Calculated properties

According to DFT (PBE), cubic CsO in Fm-3m (at 1 GPa) has a density of 4.851 g/cm³, a mean distance to the nearest neighbour of 2.943 Å and a shortest distance from Cs to another atom of 2.943 Å. As measured, CsO (Immm) at ambient pressure has a density of 4.74 g/cm³ (powder, X-ray density).

At the DFT (PBEsol) level, tetragonal Sr2HfSnO6 in I4/m shows a density of 7.072 g/cm³, a mean distance to the nearest neighbour of 2.164 Å, a lattice constant a of 5.698 Å, a lattice constant c of 8.221 Å and a mean distance from the Sn site to its 6 nearest neighbours of 2.059 Å.

According to DFT (PBEsol), rhombohedral Pb2SeTe in R-3m has a density of 8.411 g/cm³, a mean distance to the nearest neighbour of 3.097 Å, a lattice constant a of 4.426 Å, a lattice constant c of 21.68 Å and a mean distance from the Pb site to its 6 nearest neighbours of 3.131 Å.

According to DFT (PBEsol), tetragonal LaScAl2O6 in I-42m has a density of 5.488 g/cm³, a mean distance to the nearest neighbour of 1.971 Å, a lattice constant a of 5.211 Å and a lattice constant c of 7.439 Å.

According to DFT (PBEsol), chalcopyrite AgGaS2 in I-42d has a density of 4.788 g/cm³, a mean distance to the nearest neighbour of 2.342 Å, a lattice constant a of 5.652 Å, a lattice constant c of 10.50 Å and a mean distance from the S site to its 4 nearest neighbours of 2.395 Å. When AgGaS2 (I-42d) is measured, the density is 4.702 g/cm³ (298 K) and a = 5.742, c = 10.26 Å (single crystal).

At the DFT (PBE) level, trigonal PbZnSeTe in P3m1 shows a density of 5.719 g/cm³, a mean distance to the nearest neighbour of 2.674 Å, a lattice constant a of 4.411 Å, a lattice constant c of 8.256 Å and a mean distance from the Zn site to its 4 nearest neighbours of 2.648 Å.

According to DFT (PBEsol), tetragonal WReO6 in P4/mmm has a density of 7.122 g/cm³, a mean distance to the nearest neighbour of 1.886 Å, a lattice constant a of 3.787 Å, a lattice constant c of 7.577 Å and a mean distance from the Re site to its 5 nearest neighbours of 1.886 Å.

According to r2SCAN meta-GGA, tetragonal LiLaHfZrO6 in I-4 has a density of 6.436 g/cm³, a mean distance to the nearest neighbour of 2.152 Å, a lattice constant a of 5.658 Å, a lattice constant c of 8.246 Å and a mean distance from the Li site to its 8 nearest neighbours of 2.699 Å.

According to DFT (PBE), AuIn in Pm-3m has a density of 12.00 g/cm³, a mean distance to the nearest neighbour of 3.037 Å, a lattice constant a of 3.507 Å and a mean distance from the Au site to its 8 nearest neighbours of 3.037 Å.

At the DFT (PBEsol) level, AgGaO2 in R3m shows a density of 7.530 g/cm³, a mean distance to the nearest neighbour of 2.029 Å, a lattice constant a of 2.960 Å, a lattice constant c of 18.27 Å and a shortest distance from Ag to another atom of 2.143 Å.

According to DFT (PBEsol), SnSi2 in P6/mmm has a density of 4.959 g/cm³, a mean distance to the nearest neighbour of 2.638 Å, a lattice constant a of 4.173 Å, a lattice constant c of 3.883 Å and a shortest distance from Sn to another atom of 3.094 Å.

At the DFT (PBE) level, RbYCr2O6 in P4/mmm (spins alternating (001) planes) shows a density of 5.567 g/cm³ and a mean distance to the nearest neighbour of 2.055 Å.

According to DFT (PBEsol), Na2PdC2 in P-3m1 has a density of 3.268 g/cm³, a mean distance to the nearest neighbour of 1.952 Å, a lattice constant a of 4.453 Å, a lattice constant c of 5.220 Å and a mean distance from the Na site to its 12 nearest neighbours of 3.038 Å. Experiment gives Na2PdC2 (P-3m1) a = 4.464 Å (powder diffraction).

According to DFT-LDA, Ta2NbC3 in Ima2 has a density of 11.62 g/cm³, a mean distance to the nearest neighbour of 2.139 Å, a lattice constant a of 5.954 Å, a lattice constant b of 9.055 Å, a lattice constant c of 5.206 Å and a mean distance from the C site to its 5 nearest neighbours of 2.163 Å.

According to DFT-LDA, monoclinic Ga3AlP4 in Cm has a density of 3.797 g/cm³, a mean distance to the nearest neighbour of 2.334 Å, a lattice constant a of 14.17 Å, a lattice constant b of 3.807 Å, a lattice constant c of 6.590 Å and a β of the conventional cell of 117.7 °.

According to DFT (PBE), trigonal ZnMn3Te4 in P-3m1 has a density of 6.659 g/cm³, a mean distance to the nearest neighbour of 2.841 Å, a lattice constant a of 4.213 Å and a mean distance from the Zn site to its 8 nearest neighbours of 2.946 Å.

According to DFT-LDA, rhombohedral NiFe in R-3m (remark: doubtful) has a density of 9.239 g/cm³ and a mean distance to the nearest neighbour of 2.430 Å. In the lab, NiFe (tetrataenite, P4/mmm) shows a density of 8.28 g/cm³.

At the DFT (PBE) level, delafossite CuAlO2 in R-3m shows a density of 5.300 g/cm³, a mean distance to the nearest neighbour of 2.039 Å, a lattice constant a of 2.834 Å, a lattice constant c of 16.55 Å and a mean distance from the Cu site to its 6 nearest neighbours of 2.400 Å. In experiments on CuAlO2 (R-3m), the density is 5.104 g/cm³ (rhombohedral, X-ray) and a = 2.861, c = 16.974 Å (powder X-ray diffraction).

According to DFT-LDA, tetragonal Mg2PbAsBr3 in P4/mmm has a density of 5.166 g/cm³, a mean distance to the nearest neighbour of 2.828 Å, a lattice constant a of 5.656 Å, a lattice constant c of 5.732 Å and a mean distance from the As site to its 6 nearest neighbours of 2.841 Å.

At the PBE+D3(BJ) level, trigonal GaPI in P-3m1 shows a density of 5.220 g/cm³, a mean distance to the nearest neighbour of 2.641 Å, a lattice constant a of 3.957 Å, a lattice constant c of 10.68 Å and a mean distance from the P site to its 9 nearest neighbours of 3.002 Å.

At the r2SCAN meta-GGA level, HfNbC2 in R-3m shows a density of 10.41 g/cm³, a mean distance to the nearest neighbour of 2.266 Å, a lattice constant a of 3.215 Å, a lattice constant c of 15.80 Å and a mean distance from the Nb site to its 6 nearest neighbours of 2.256 Å.

According to r2SCAN meta-GGA, TaW2N3 in Cm has a density of 15.67 g/cm³, a mean distance to the nearest neighbour of 2.191 Å, a lattice constant a of 7.633 Å, a lattice constant b of 2.891 Å, a lattice constant c of 5.777 Å and a β of the conventional cell of 100.9 °.

At the DFT (PBEsol) level, NiAs-type CrSb in P63/mmc shows a density of 7.469 g/cm³, a mean distance to the nearest neighbour of 2.691 Å, a lattice constant a of 3.946 Å, a lattice constant c of 5.729 Å and a mean distance from the Sb site to its 6 nearest neighbours of 2.691 Å. As measured, it has a density of 7.11 g/cm³ and a = 4.13, c = 5.51 Å (NiAs type).

At the rev-vdW-DF2 level, monoclinic PtReS4 in P2/m shows a density of 7.819 g/cm³, a mean distance to the nearest neighbour of 2.393 Å, a lattice constant a of 5.123 Å, a lattice constant b of 3.335 Å, a lattice constant c of 6.339 Å and a β of the conventional cell of 92.33 °.